[HSE06@PBE] lithium tantalum niobium oxide (Li₂TaNbO₆) (R3), +3.6% shear strain between [0001] and [1-100]: computed band gap = 5.96 eV
[PBE] scandium aluminum nitride (Sc₅Al₂N₇) (C2/m), -1% biaxial strain in the (001) plane: computed band gap = 0.31 eV
[LDA] thallium tin telluride (Tl₂SnTe₃) (C2/m): computed band gap = 0.00 eV
[HSE06@PBE] wurtzite GaP (P6₃mc), on the lattice of AlP: computed band gap = 2.06 eV [expt.: GaP (wurtzite, P63mc): band gap 2.13 eV (nanostructure, 4 K)]
[HSE06@PBE] GeSi5N8 (Pm), -1.5% biaxial strain in the (100) plane: computed band gap = 5.81 eV
[PBEsol] Sc4AlInN6 (Pm): computed band gap = 0.83 eV
[PBE] scandium indium gallium nitride (Sc₂In₂GaN₅) (R3m): computed band gap = 1.02 eV
[HSE06@PBE] cubic AlP: computed band gap = 2.35 eV [expt.: band gap 2.45 eV (zincblende, 298 K, indirect)]